TlGaSSe (P63mc, No. 186), +2.4% isotropic strain within the (0001) plane | rVV10 (remark: without LO-TO splitting) | highest optical phonon frequency at Γ: 245 1/cm
Rb2BaSn2Te4 (C2/m) | DFT (PBEsol) (remark: without LO-TO splitting) | highest optical phonon frequency at Γ: 159 1/cm
Zr4CuGaC2 (P-6m2) | DFT (PBEsol) (remark: without LO-TO splitting) | highest optical phonon frequency at Γ: 554 1/cm
MgBeSn2As4 (I-4) | DFT (PBEsol) (remark: without LO-TO splitting) | highest optical phonon frequency at Γ: 496 1/cm
TiInSi (Cmcm, No. 63) | PET-OMAD-S (machine-learned potential) (remark: without LO-TO splitting) | highest optical phonon frequency at Γ: 331 1/cm
SnSTe (P-3m1, No. 164) | r2SCAN+rVV10 (remark: without LO-TO splitting) | highest optical phonon frequency at Γ: 303 1/cm
quartz-type AlAsO4, +1.5% isotropic strain within the (0001) plane | DFT (PBEsol) (remark: without LO-TO splitting) | highest optical phonon frequency at Γ: 991 1/cm
ZrV2S4Se2 (P-3m1, No. 164) | rVV10 (remark: without LO-TO splitting) | highest optical phonon frequency at Γ: 361 1/cm
zinc-blende BP | DFT (r2SCAN) (remark: without LO-TO splitting) | highest optical phonon frequency at Γ: 820 1/cm [experiment: highest zone-centre phonon = 794 cm⁻¹ (zinc blende, 300 K, Raman scattering)]
Ti6IrBi (Pm-3), +1.5% biaxial strain in the (001) plane, other dimensions held | DFT (PBEsol) (remark: without LO-TO splitting) | highest optical phonon frequency at Γ: 301 1/cm
Ti2S (P63/mmc, No. 194), keeping the Hf2S lattice | DFT (PBEsol) (remark: without LO-TO splitting) | highest optical phonon frequency at Γ: 244 1/cm
TaNi (P4/nmm, No. 129), +1.5% isotropic strain within the (001) plane | DFT (r2SCAN) (remark: without LO-TO splitting) | highest optical phonon frequency at Γ: 222 1/cm